hexagonal NaPuCO₅ (P6₃/mmc), biaxial ε_∥ = +2.4%, (112̄0) plane by PBE0 -> magnetic moment per atom 0.38 μ_B/atom
rhombohedral indium gallium zinc oxide (InGaZnO₄) (R3m), biaxial ε_∥ = +3%, (112̄0) plane by r2SCAN+D4 -> CBM effective mass 0.21 m_e; vs experiment: unstrained InGaZnO4 (amorphous): electron mass = 0.34 m_e
hexagonal magnesium yttrium gold silicide (Mg₃Y₃AuSi₂) (P6̄2m) by r2SCAN-L -> formation energy from the elements -0.70 eV/atom
cubic perovskite KNbO₃, uniaxially strained by +0.5% along [001] by HSE06 -> volume 12.7 Å^3/atom; vs experiment: unstrained KNbO3 (P4mm): volume = 12.98 Å³/atom (diffraction)
Hf4Mo (R-3m), on the lattice of Ta4Mo by HSE06 -> K_0 221 GPa
triclinic HfSiGe₂O₈ (P1̄), ordered P1̄ structure with 50% unlike-atom pairs by r2SCAN -> harmonic mean of the directional hole effective masses 1.547 m_e, relative energy vs. the C2/m ordering with 67% heteroatomic pairs 17.99 meV atom⁻¹
orthorhombic Ti-Pt compound Ti₂Pt₃ (Cmcm), uniaxially strained by +1.6% along [001] by r2SCAN -> volume 15.7 Å^3/atom
In2Al3As3Sb2 (Imm2) by r2SCAN -> CBM effective mass 0.09 m_e
monoclinic In₂Al₄N₃P₃ (Cm) by LDA (remark: doubtful) -> N(E) within ~0.4 eV of E_F 0.041 states/eV per atom
CsKLaBiSe4 (P2/m) by r2SCAN (remark: doubtful) -> CBM effective mass 0.39 m_e
cubic Ni-Cu-Ga-Al compound NiCuGaAl (F4̄3m) by HSEsol+SOC -> N(E) within ~0.2 eV of E_F 0.171 states/eV per atom, average Fermi velocity 13.91 10⁵ m/s
NiAs-type NbS (P63/mmc), started as NiAs type by LDA -> N(E) within ~0.2 eV of E_F 0.647 states/eV per atom, average Fermi velocity 5.278 10⁵ m/s, polycrystalline shear modulus in the Voigt-Reuss-Hill approximation 113.4 GPa, modulus of elasticity (Hill average) 288.1 GPa, elastic stiffness coefficient c11 289.1 GPa, elastic stiffness coefficient c12 149.2 GPa
Nb₂AlC MAX phase (P6₃/mmc), uniaxially strained by +3.6% along [112̄0] by PBEsol -> volume 14.5 Å^3/atom
trigonal ScHf₃C₂Te₂ (P3m1) by PBEsol -> volume 17.2 Å^3/atom
BaSrAu2O8 (P1) by r2SCAN -> CBM effective mass 1.22 m_e
tetragonal V-Mn-Fe compound VMnFe (P4/nmm) by PBEsol -> volume 11.3 Å^3/atom
hexagonal Ta-Pd-Pt-In compound Ta₃Pd₂PtIn₃ (P6̄2m) by PBEsol (remark: without LO-TO splitting) -> maximum zone-center phonon frequency (no LO-TO splitting) 202 cm-1
monoclinic C₁₂H₁₂S₄ (P2₁/c) by r2SCAN+D3(BJ) -> wavenumber of the lowest-lying optical phonon at the Brillouin zone centre (negative if imaginary) 18.65 cm-1
ZrTiS6 (P-1) by HISS -> calculated band gap 1.94 eV
In3Al2P2Sb3 (R3m), +1.2% uniaxial strain along [1-100] by SOGGA -> calculated band gap 0.00 eV
tetragonal Cu-Fe-Bi compound CuFeBi (P4/nmm), uniaxially strained by +0.8% along [001] by PBEsol+SOC -> N(E) within ~0.2 eV of E_F 0.451 states/eV per atom, largest atomic spin magnetic moment 2.490 μ_B, highest atom-resolved orbital moment m_L in absolute value 0.116 μ_B
Hf5Te4 (I4/m), +1% biaxial strain in the (001) plane by MS0 -> N(E) within ~0.2 eV of E_F 0.516 states/eV per atom
monoclinic TiSSe (Cc) by LAK -> calculated band gap 1.52 eV
chalcopyrite ZnSiP2 (I-42d) by r2SCAN+D3(BJ) -> calculated band gap 1.57 eV; vs experiment: band gap = 2.07 eV (chalcopyrite, pseudodirect)